First-principles data

[DFT-r2SCAN] MnFePd3Ni3 intermetallic (space group P4mm), Ag atom occupying a Mn lattice site (Ag_Mn), 1 of 4 replaced (remark: doubtful: it includes the strain energy of another functional's geometry): substitution energy = 1.48 eV
[mBEEF] Sr2Au3Ga intermetallic (space group Pmm2), neutral vacant Au site (Va_Au) (next to 1 Au and 2 Ga), pure-element reservoirs, 24-atom supercell (remark: doubtful: it includes the strain energy of another functional's geometry): formation energy = 1.73 eV
[DFT (LDA)] manganese zirconium germanide Mn2ZrGe2 (space group I4/mmm), (100) facet, 5.6 Å thin film (remark: doubtful): density of states within about 0.2 eV of the Fermi level = 1.065 states/eV per atom
[DFT-r2SCAN] Rb2AgBiCl6 (rubidium silver bismuth chloride) (space group I4/m): hole mass (harmonic mean over directions) = 0.543 m_e
[DFT-r2SCAN] barium silver gallium germanide BaAg2GaGe (space group P4/nmm), (100) facet, 9.1 Å thin film: work function = 3.55 eV
[DFT-r2SCAN] Sc3Zn9Al2 intermetallic (space group C2/m), neutral vacant Zn site (Va_Zn) (5-fold site), 28-atom supercell: mean outward shift of the defect site's first shell of neighbours = -0.185 Å, largest shift of a host atom = 0.329 Å
[mBEEF] In3SSe2 (space group C2/m), neutral antisite S on the Se sublattice (S_Se) (site 2 of 2), pure-element reservoirs, 36-atom supercell (remark: doubtful: it includes the strain energy of another functional's geometry): formation energy = -0.20 eV
[DFT-PBEsol] palladium zirconium antimonide PdZrSb2 (space group P4/nmm), (100) facet, 6.3 Å thin film: surface energy = 1.10 J/m²
[DFT-PBEsol] CsCo3O6 (space group C2/m), (010) surface, 8.4 Å film: surface energy = 1.09 J/m²
[EV93] Al2S3 (aluminum sulfide), nanosheet: ionization energy = 6.64 eV
[DFT-r2SCAN] ordered Cu4Si0.5Ge0.5 (space group P4/m): bulk modulus = 156 GPa
[DFT-r2SCAN] CaCuIn (space group P31m), neutral Cu-on-In antisite, 27-atom cell: mean outward shift of the defect site's first shell of neighbours = -0.059 Å, largest shift of a host atom = 0.084 Å
[PBEsol+D3(BJ)] davemaoite (calcium metasilicate) (space group Pm-3m): calculated widest gap near the Fermi level = 4.147 eV, calculated gap between filled and empty levels = 4.147 eV
[DFT-HSE06] Mg4La3 intermetallic (space group I4/mmm), neutral interstitial La (La_i), 35-atom supercell: density of states within about 0.4 eV of the Fermi level = 0.663 states/eV per atom
[DFT-r2SCAN] Mg5Pt2 intermetallic (space group C2/c), (001) facet, 3.7 Å thin film (remark: doubtful): density of states within about 0.2 eV of the Fermi level = 0.422 states/eV per atom
[HSE06+D3] gallium sulfide GaS2 (space group P-1), nanosheet, thickness 1 layer: calculated smallest direct gap = 2.308 eV, hole mass (harmonic mean over directions) = 2.171 m_e
[DFT-PBEsol] Sr3Ag8In3 (space group C2/m), Sn substituting for In (next to 6 Ag and 2 In), 1 in 6: density of states within about 0.4 eV of the Fermi level = 0.450 states/eV per atom
[rev-vdW-DF2] Sb2STe2 (space group P2/m), sheet, 1 layer: formation energy = -0.11 eV per atom
[DFT-PBEsol] ordered Mo0.5W0.5Fe2Pt3 (space group I4/mmm): magnetic moment = 1.09 μB per atom
[PBEsol+DMFT] CuS2 (space group R-3m), neutral Cu-on-S antisite, 24-atom cell: largest lasting moment of a d shell in the paramagnet = 0.026 μB, largest instantaneous moment of a d shell = 0.441 μB
[DFT-HSE06] ordered InAs0.6Sb0.4 (space group C2/m), neutral antisite As on the In sublattice (As_In) (site 1 of 3), 30-atom supercell: density of states within about 0.4 eV of the Fermi level = 0.424 states/eV per atom
[optB86b-vdW] titanium tungsten boride Ti2WB2, film with its surfaces parallel to the (100) planes, thickness: approx. 9 Å, indexing: ordered cell, substitution: Sc for outermost Ti: work function = 3.58 eV
[EAM (force field)] Ti6MoCu intermetallic (space group I4/mmm), (100) facet, 8.6 Å thin film: surface energy = 1.45 J/m²
[TM] Ca3La2 intermetallic (space group R-3m), neutral vacant La site (Va_La), 35-atom supercell: density of states within about 0.4 eV of the Fermi level = 1.397 states/eV per atom
[DFT-r2SCAN] ZrCoZnIn intermetallic (space group F-43m): density of states within about 0.4 eV of the Fermi level = 0.443 states/eV per atom
[rMS-RPBEl] Hg3S2Se (space group P3m1), (11-20) facet, 8.4 Å thin film (remark: doubtful: the cells may differ in a second way, such as a distortion that only some of them made, so their differences needn't come from the stated change): electron affinity = 4.52 eV
[DFT-HSE06] ordered Mg0.25Cd0.75S0.5Se0.5 (space group Cm): calculated band gap = 1.93 eV
[DFT-r2SCAN] GeSiCSn (space group Pmm2), (010) surface, 9.4 Å film: work function = 4.59 eV
[DFT-HSE06] Ta7Mo intermetallic (space group P2/m), W atom occupying a Ta lattice site (W_Ta) (site 2 of 4), 1 of 28 replaced: density of states within about 0.4 eV of the Fermi level = 0.910 states/eV per atom
[DFT-r2SCAN] TiVRuSn (space group F-43m), (110) surface, 6.7 Å film: mean distance to the nearest neighbour = 2.640 Å, distance between the film's outermost nuclei = 4.944 Å, shortest distance between two atoms = 2.516 Å
[DFT-HSE06] InGaZnO4 (IGZO) (space group R3m), Lu atom occupying an In lattice site (Lu_In), 1 of 4 replaced: calculated widest gap near the Fermi level = 3.260 eV, calculated gap between filled and empty levels = 3.260 eV; vs experiment: undoped InGaZnO4 (R-3m): band gap = 3.27 eV (powder, optical gap)
[DFT (LDA)] Co2Ge4NbNi2W3 (space group Pm) (remark: doubtful: it includes the strain energy of another functional's geometry): formation energy = -0.21 eV per atom